compound & symmetry & experiment & theory & result \\
\hline
PbNiBr$_{6}$ & P4$_{2}$/m & - & HSE06 & calculated least direct gap 1.16 eV \\
TlTaB$_{2}$O$_{6}$ & Ama2 & - & HSE06 & calculated least direct gap 5.23 eV \\
PtAs2 & Pa-3 & - & HSE06 & calculated least direct gap 1.44 eV \\
CsHgOBr & Pnma & - & HSE06 & calculated least direct gap 3.89 eV \\
Sr$_{3}$La$_{2}$Hf$_{3}$O$_{12}$ & P1 & - & HSE06 & calculated least direct gap 5.40 eV \\
SrAlSnH & P3m1 & - & r2SCAN & calculated least direct gap 1.47 eV \\
Ba3NiO4 & R3c & - & r2SCAN+U & calculated least direct gap 2.33 eV \\
MgAlB5C3 & Pm & - & HSE06 & calculated least direct gap 1.17 eV; density 2.61 g/cm³; energy above competing phases 207 meV/atom \\
Ga$_{2}$Te$_{5}$ & I4/m & Ga2Te5 (I4/m): smallest direct gap 1.36 eV (film, optical absorption corrected for scattering) & HSE06 & calculated least direct gap 1.61 eV \\
B2O3 & Cm & B2O3 (amorphous): density 1.844 g/cm³ (291 to 298 K) & HSE06 & calculated least direct gap 7.82 eV; density 1.87 g/cm³ \\
RbLuSe2 & R-3m & - & HSE06 & calculated least direct gap 3.54 eV \\
BaCa5O6 & C2/m & - & HSE06 & calculated least direct gap 4.83 eV; density 3.99 g/cm³; energy above competing phases 68 meV/atom \\